First-principles data

HfN in #194, uniaxially strained by +2.4% along [0001] by PW91 (remark: doubtful) -> ⟨v_F⟩ 5.068 10⁵ m/s
Fe5CoNi4 in C2/m, +4.5% shear strain between [010] and [001] by PBE -> density of states N(E) averaged over approximately E_F ± 0.2 eV 0.797 states/eV per atom, near-E_F spin polarization -55.45 %, highest spin moment of any atom 2.636 μ_B, strain energy per atom 9.112 meV/atom, shear stress σ_s 5.686 GPa
CsCl-type LiAu, (111) plane strained biaxially by +3% by r2SCAN (remark: doubtful) -> cell volume per atom 15 Å³/atom
CaYbMg4Bi4 in C2/m by SevenNet-0 (machine-learned potential) -> E_f -0.5 eV/atom
LaSnAlTiO6 in #216, uniaxially strained by -1.2% along [001] by PET-OMAD-S (machine-learned potential) -> cell volume per atom 11 Å³/atom
hexagonal diamond Sn by r2SCAN -> cell volume per atom 35 Å³/atom; vs measured: Sn (I41/amd): volume 27.06 Å³/atom (298 K, diffraction)
FeCoPtNi in #10 by r2SCAN -> net magnetic moment μ 1.5 μB per atom; vs measured: Fe0.25Co0.25Ni0.25Pt0.25 (alloy, Fm-3m): saturation moment per atom 1.464 μB (magnetization isotherm at 50 K)
Pb3SnO in Pm-3m by PBE -> cell volume per atom 26 Å³/atom
MgFeO2 in R-3m by LDA -> density of states at the Fermi energy 0.450 states/eV per atom, ⟨v_F⟩ 2.466 10⁵ m/s, near-E_F spin polarization -100 %, highest spin moment of any atom 3.510 μ_B
CdAl2O4 in #74 by SevenNet-l3i5 (machine-learned potential) -> lowest zone-center optical phonon frequency (negative if imaginary) 31.30 1/cm
In8N5Sb3 in #6 by PBE -> average N-site bond length (4 nearest neighbors) 2.273 Å
WS3 in #129 by PBE+D3(BJ) -> unit-cell parameter a 6.311 Å, length of lattice vector c 5.704 Å, density ρ 4.094 g/cc, mean nearest-neighbour distance 2.217 Å, shortest W nearest-neighbour distance 2.124 Å, maximum first-shell bond length around tungsten 2.310 Å
WTiO4 in #31, external pressure of 2 GPa by r2SCAN -> maximum first-shell bond length around oxygen 2.070 Å, change in cell volume -0.783 %
FePdCo2 in #139, (001) plane strained biaxially by +1.2% by LDA -> density of states N(E) averaged over approximately E_F ± 0.2 eV 1.089 states/eV per atom, ⟨v_F⟩ 2.970 10⁵ m/s, near-E_F spin polarization -69.99 %, highest spin moment of any atom 2.672 μ_B
ZnSnPSb in #24 by r2SCAN -> E_f -0.1 eV/atom
W3GaN in #221 by r2SCAN -> computed band gap 0.0 eV
w-BAs by LAK -> E_f -0.1 eV/atom
rock-salt YAs in Fm-3m by r2SCAN (remark: without LO-TO splitting) -> ω_max(Γ) 177 1/cm
HfSn3O8 in #115, external pressure of 4 GPa by SCAN -> computed minimum vertical band gap 1.877 eV
CdZnTe2 in #156 by PET-OMAD-S (machine-learned potential) (remark: without LO-TO splitting) -> ω_max(Γ) 176 1/cm
BaPbTi2O6 in #44 by PBEsol -> cell volume per atom 13 Å³/atom
Ni3Al4 in #12, uniaxially strained by +2% along [010] by PBEsol -> density of states N(E) averaged over approximately E_F ± 0.2 eV 0.500 states/eV per atom, strain energy per atom 1.618 meV/atom, axial stress under uniaxial loading (tensile positive) 2.002 GPa
MgGeN2 in #156, (0001) plane strained biaxially by +1% by PET-MAD-S 1.6 (machine-learned potential) -> lowest zone-center optical phonon frequency (negative if imaginary) 174.6 1/cm
rhombohedral GeSe, (0001) plane strained biaxially by +1% by PBEsol -> cell volume per atom 22 Å³/atom; vs measured: unstrained GeSe (Pnma): volume 22.91 Å³/atom (diffraction)